{"compound": "monoclinic SiGe", "space_group": "#8", "system": "+1% biaxial strain in the (001) plane", "method": "DFT-PBE", "average volume per atom [Å3/atom]": 22.4}
{"compound": "Sc6Cr16Au7", "space_group": "Fm-3m", "method": "DFT-PBE", "average volume per atom [Å3/atom]": 17.4}
{"compound": "B2 RhAl", "method": "DFT-PBE", "average volume per atom [Å3/atom]": 13.6}
{"compound": "paraguanajuatite (Bi2Se3)", "method": "r2SCAN+rVV10", "average volume per atom [Å3/atom]": 29.1, "experiment": "volume 28.38 Å³/atom (diffraction)"}
{"compound": "Na2Zn2SiSe", "space_group": "P4mm", "system": "+3% biaxial strain in the (001) plane", "method": "DFT-PBEsol", "average volume per atom [Å3/atom]": 21.2}
{"compound": "monoclinic Zn2SeTe", "space_group": "#6", "system": "-2.25% biaxial strain in the (001) plane", "method": "Stillinger-Weber (force field)", "average volume per atom [Å3/atom]": 24.9}
{"compound": "orthorhombic GaInN2", "space_group": "#26", "method": "DFT-PBE", "average volume per atom [Å3/atom]": 13.8}
{"compound": "orthorhombic CuGaSTe", "space_group": "#38", "method": "DFT-PBEsol", "average volume per atom [Å3/atom]": 22.6}